DFT results

TlBa2Sr2V3O12 (P21/m) | DFT (r2SCAN) | magnetic moment 0.00 μB/atom
HfLu<sub>2</sub>S<sub>5</sub> (C2/m, no. 12) | r2SCAN+rVV10 | modulus of rigidity (G) 31 GPa | modulus of elasticity 76 GPa
Mg<sub>2</sub>Sb<sub>3</sub>B<sub>4</sub>F<sub>25</sub> (P3, no. 143) | r2SCAN+rVV10 | modulus of rigidity (G) 12 GPa | modulus of elasticity 31 GPa
TaHfCAs (P6<sub>3</sub>mc, no. 186) | DFT (r2SCAN) | average volume per atom 14.9 Å³/atom
Ti<sub>3</sub>N<sub>2</sub>Se (P-6m2, no. 187) | DFT (r2SCAN) | calculated density 5.90 g/cm3 | cohesive energy (E<sub>coh</sub>) 5.88 eV/atom | DOS at the Fermi level 0.712 per eV per atom
Mg<sub>2</sub>As<sub>2</sub>Te<sub>2</sub>Se<sub>3</sub> (P-3m1, no. 164), temperature: 600, bands: hse06, carriers: electrons, doping: 19 | r2SCAN's bands fitted to HSE06's (with spin-orbit coupling) | SOC-included HSE06 gap of the input bands 1.18 eV
ScSbO<sub>4</sub> (Pmmm, no. 47) | DFT (r2SCAN) | calculated density 5.34 g/cm3 | cohesive energy (E<sub>coh</sub>) 5.38 eV/atom | DOS at the Fermi level 0.017 per eV per atom
NiCoSi<sub>4</sub> (P4/mmm, no. 123) | DFT (r2SCAN) | magnetic moment 0.00 μB/atom
manganese(II) telluride (P4/nmm, no. 129) | r2SCAN+rVV10 | magnetic moment 0.00 μB/atom
MnCr2O4 (Fd-3m) | r2SCAN+U | theoretical electronic band gap 2.84 eV [experiment: band gap 2.5 eV (single crystal, 10 K, optical conductivity onset from reflectivity)]
Ni11BeGe4 (I41/amd), element: Be | a learned potential, harmonic, on a structure that the potential relaxed and DFT didn't | lowest zone-center optical phonon frequency (MLIP, imaginary shown as negative) 88 cm^-1 | ML-potential frequency of the top Gamma-point phonon excluding the LO shift 385 cm^-1 | MLIP-predicted frequency of the softest cell-doubling mode (negative for an unstable mode) 71 cm^-1 | imaginary soft-mode frequency from an ML potential (most negative value, 0 if none) 0 cm^-1 | highest phonon frequency from a machine-learned interatomic potential 385 cm^-1 | average phonon frequency from a machine-learning interatomic potential 205 cm^-1
SnBa<sub>2</sub>SbO<sub>6</sub> (P4/mmm, no. 123) | r2SCAN+rVV10, for the best-conducting or the mean polarisation | photon energy at which the imaginary part of the interband dielectric function reaches 1 (highest-conductivity polarization or polarization average) 0.86 eV | energy of the first plasmon for the polarisation of highest conductivity or averaged over polarisations 0.71 eV